{"compound": "LuCeSn6", "space_group": "P4/mmm", "method": "DFT-PBEsol", "magnetic moment [μB per atom]": 0.07}
{"compound": "GaB4N5", "space_group": "R3m", "method": "PET-MAD-S 1.6 (machine-learned potential)", "formation energy [eV per atom]": -0.94}
{"compound": "Al4P3As", "space_group": "Amm2", "method": "DFT-r2SCAN", "remark": "doubtful: it includes the strain energy of another functional's geometry", "formation energy [eV per atom]": -0.71}
{"compound": "LaYSc2O6", "space_group": "R32", "method": "DFT-PBEsol", "volume [Å³ per atom]": 12.7}
{"compound": "Pt3NiSi4", "space_group": "Cmc21", "system": "-2% biaxial strain parallel to (001)", "method": "SevenNet-0 (machine-learned potential)", "volume [Å³ per atom]": 14.5}
{"compound": "ideal beta-cristobalite GeO2", "method": "LAK", "volume [Å³ per atom]": 20.9, "expt.": "GeO2 (P42/mnm): volume 9.21 Å³/atom (diffraction)"}
{"compound": "CdGe2SiTe5", "space_group": "P3m1", "system": "-1.6% biaxial strain parallel to (0001)", "method": "DFT (LDA)", "volume [Å³ per atom]": 25.7}
{"compound": "NbWTi2O8", "space_group": "Pm", "system": "+3.6% biaxial strain parallel to (100)", "method": "DFT-PBEsol", "density of states within about 0.4 eV of the Fermi level [states/eV per atom]": 0.510, "energy relative to the unstrained cell [meV/atom]": 23.59, "mean in-plane stress, positive in tension [GPa]": 9.704}
{"compound": "M'-YTaO4", "space_group": "P2/c", "system": "-2.25% biaxial strain in the (001) plane", "method": "DFT-PBE", "volume [Å³ per atom]": 12.2, "expt.": "unstrained YTaO4 (P2/c): volume 12.25 Å³/atom (diffraction)"}
{"compound": "TlI", "space_group": "Fm-3m", "system": "+0.5% biaxial strain in the (001) plane", "method": "DFT-r2SCAN", "calculated smallest direct gap [eV]": 2.589, "expt.": "unstrained TlI (Cmcm): band gap 2.8 eV"}
{"compound": "SnGe3", "space_group": "P-3m1", "system": "+1.6% biaxial strain parallel to (0001)", "method": "GFN1-xTB (tight binding)", "volume [Å³ per atom]": 26.8}
{"compound": "Al2SSe2", "space_group": "P3m1", "system": "at 3 GPa", "method": "vdW-DF-cx", "calculated band gap [eV]": 0.34}
{"compound": "Rb3Na2Br5", "space_group": "I4/mmm", "method": "PET-MAD-S 1.6 (machine-learned potential)", "formation energy [eV per atom]": -1.95}
{"compound": "Sm2TiAlO6", "space_group": "P4/mmm", "system": "at 1.5 GPa", "method": "DFT-PBE", "calculated band gap [eV]": 0.00}
{"compound": "HfSnS4", "space_group": "P-3m1", "method": "PBE+D3(BJ)", "lattice constant a [Å]": 3.636, "lattice constant c [Å]": 11.59, "density [g/cm³]": 5.321, "mean distance to the nearest neighbour [Å]": 2.561, "shortest distance from Sn to its first shell of neighbours [Å]": 2.574, "longest distance from Sn to its first shell of neighbours [Å]": 2.574}
{"compound": "B6N5Sb", "space_group": "R32", "method": "DFT (LDA)", "remark": "doubtful", "electron effective mass [electron masses]": 0.93}